LDA+U gives a sheet of H$_2$NiO$_2$ in P$\bar{3}$m1, #164 (number of layers: 3) an electron affinity (EA) of 1.4 eV.
Measurements on SiO2 (amorphous) find an electron affinity of 0.9 eV (298 K). r2SCAN gives the (0001) surface of α-quartz SiO$_2$ (film thickness 7.3 Å) an electron affinity (EA) of 4.4 eV.
HSE06 gives the (110) surface of cubic KBH$_4$ in F$\bar{4}$3m, #216 (film thickness 9.4 Å) an electron affinity (EA) of 1.0 eV.
As measured, WS2 (R3m) has an electron affinity of 3.62 eV (film, 1 layer, inverse photoemission with UPS). r2SCAN gives a sheet of WS$_2$ in P6$_3$/mmc, #194 (number of layers: 3) an electron affinity (EA) of 4.0 eV.